Simulation summary

When Ta3Zr2CN4 [P3m1] is calculated with r²SCAN, the D(E) averaged from about 0.2 eV below to about 0.2 eV above E_F is 0.508 states/eV per atom, the Hill shear modulus is 173.0 GPa, the E_Hill is 432.4 GPa, the elastic stiffness c11 is 543.0 GPa, the elastic stiffness c12 is 170.8 GPa and the elastic stiffness c13 is 108.1 GPa.
We ran GGA-PBEsol on TaVCo2 [P21/m] (pressure: 8 GPa) and found that its theoretical band gap is 0.00 eV.
We ran MACE-MPA-0 (machine-learned potential) on Ir3Co4Ni [P4mm] and found that its formation energy per atom is 0.06 eV/atom.
We ran HSE on CaSn2Te3 [P-3m1] (+1% biaxial strain in the (0001) plane) and found that its atomic volume is 33.0 A^3/atom.
We ran GGA-PBEsol on fluorite TiO2 and found that its Hill shear modulus is 87.77 GPa, its E_Hill is 237.5 GPa, its elastic stiffness c11 is 629.9 GPa, its elastic stiffness c12 is 89.51 GPa and its elastic stiffness c44 is 31.43 GPa. In the lab, TiO2 (phase not stated) shows a Young's modulus of 283 GPa (298 K, isotropic average from single-crystal elastic constants). In the lab, TiO2 (rutile, P42/mnm) shows a shear modulus of 113.1 GPa.
We ran PET-MAD-S 1.6 (machine-learned potential) on In7AlAs2Sb6 [Pm] and found that its formation energy per atom is -0.27 eV/atom.
We ran rVV10 on C6H16O14 [P-1] (under biaxial strain of -0.5% in the (001) plane) and found that its maximum first-shell bond length around hydrogen is 1.016 Å.
We ran r2SCAN+SOC on Ti3Sn [Pm-3m] (under biaxial strain of +1.6% in the (001) plane) (remark: doubtful: the average over energy may be far from the value at the Fermi level itself, and can even change the other way) and found that its D(E) averaged from about 0.2 eV below to about 0.2 eV above E_F is 1.232 states/eV per atom.
We ran PET-MAD-S 1.6 (machine-learned potential) on cubic Hf3N4 [I-43d] (-3% biaxial strain in the (110) plane) and found that its atomic volume is 10.6 A^3/atom. As measured, unstrained Hf3N4 (I-43d) has a volume of 10.75 Å³/atom (diffraction).
We ran AM05 on La5PAs4 [Immm] and found that its D(E) averaged from about 0.2 eV below to about 0.2 eV above E_F is 0.107 states/eV per atom.
When MgScTi4Ni6 [I4/mmm] is calculated with mBEEF, the D(E) averaged from about 0.4 eV below to about 0.4 eV above E_F is 0.894 states/eV per atom.
We ran LDA on TaFeGa5 [P4/mmm] (under biaxial strain of -1.5% in the (001) plane) (remark: doubtful: the k-mesh, or the interpolation on it, may be too coarse) and found that its D(E) averaged from about 0.2 eV below to about 0.2 eV above E_F is 0.452 states/eV per atom.
We ran r²SCAN on SrCr2O5 [P21/m] (cell parameters taken from SrV2O5) and found that its D(E) averaged from about 0.4 eV below to about 0.4 eV above E_F is 0.312 states/eV per atom, its spin polarisation in the vicinity of the Fermi level is 50.01 % and its maximum local spin moment is 1.811 μB.
When TiNi4Al5 [P4/mmm] (+2% biaxial strain in the (001) plane, other dimensions held) is calculated with HSE, the theoretical band gap is 0.00 eV.
We ran LDA on InGa6As6Sb [R3m] (pressure: 4 GPa) and found that its atomic volume is 22.3 A^3/atom.
We ran PET-OMAD-S (machine-learned potential) on Sr2SnP2 [Immm] (remark: without LO-TO splitting) and found that its highest Γ-point phonon frequency is 339 cm-1.
We ran HSEsol on orthorhombic ZnSiN2 [Pna21] and found that its theoretical smallest direct gap is 5.120 eV.
When MgZr4Co5 [P4/mmm] is calculated with GGA-PBEsol (remark: doubtful), the D(E) averaged from about 0.2 eV below to about 0.2 eV above E_F is 0.831 states/eV per atom and the maximum local spin moment is 0.884 μB.
When MoPtSi [Cmmm] is calculated with HISS+SOC, the D(E) averaged from about 0.2 eV below to about 0.2 eV above E_F is 0.282 states/eV per atom.
When Ti2CoSi2 [P4/mbm] is calculated with HSE12+SOC, the D(E) averaged from about 0.2 eV below to about 0.2 eV above E_F is 0.236 states/eV per atom.
When Ga2SeTe2 [Imm2] is calculated with GLLB-SC, the electron band mass is 0.16 m_0.
When Cu2In2SnSb [R3m] is calculated with GGA-PBEsol, the elastic stiffness c44 is 22.32 GPa, the polycrystalline Poisson's ratio ν (Hill average) is 0.376, the longitudinal acoustic velocity (polycrystalline average) is 3.592 km s⁻¹, the speed of sound (shear waves, polycrystal) is 1.600 km s⁻¹ and the θ_D^el is 193.9 K.
When AuPd2AgSn2 [P3m1] is calculated with rMS-RPBEl, the formation energy per atom is -0.28 eV/atom.
When Tl2MnSiS4 [I-42m] (cell parameters taken from Tl2MnSiSe4) is calculated with HSE, the maximum local spin moment is 4.557 μB.
We ran LDA on SrSnTi2O6 [R3] (cell parameters taken from SrSnHf2O6) and found that its hole effective mass (harmonic mean over directions) is 1.331 m_0.
When C11H15CuCl2N2O2 [P1] (pressure: 2 GPa) is calculated with PBEsol+DMFT, the largest persistent d-electron local moment in the paramagnet is 0.040 μB and the largest instantaneous d-shell magnetic moment is 0.740 μB.
When LaZn2GeC [Cmcm] (under biaxial strain of -0.8% in the (001) plane) is calculated with MVS, the D(E) averaged from about 0.2 eV below to about 0.2 eV above E_F is 0.431 states/eV per atom.
When kesterite Cu2ZnSnSe4 [I-4] (+2.25% biaxial strain in the (110) plane, other dimensions held) is calculated with GGA-PBEsol, the elastic strain energy is 10.01 meV/atom and the mean in-plane stress σ_∥ (positive = tensile) is 3.083 GPa.
When Rh7Sn3 [C2/m] is calculated with r²SCAN, the formation energy per atom is -0.31 eV/atom.
When Zn2HgSe2Te [Cm] is calculated with Stillinger-Weber (force field), the B_0 is 63 GPa.
We ran HSE on Mg2Sc6O [Fm-3m] (at 3 GPa) and found that its atomic volume is 20.1 A^3/atom.
When InGa3P3Sb [P3m1] (cell parameters taken from InGa3As3Sb) is calculated with PET-OMAD-S (machine-learned potential), the elastic stiffness c44 is 28.17 GPa, the polycrystalline Poisson's ratio ν (Hill average) is 0.205, the longitudinal acoustic velocity (polycrystalline average) is 4.427 km s⁻¹, the speed of sound (shear waves, polycrystal) is 2.697 km s⁻¹ and the θ_D^el is 301.2 K.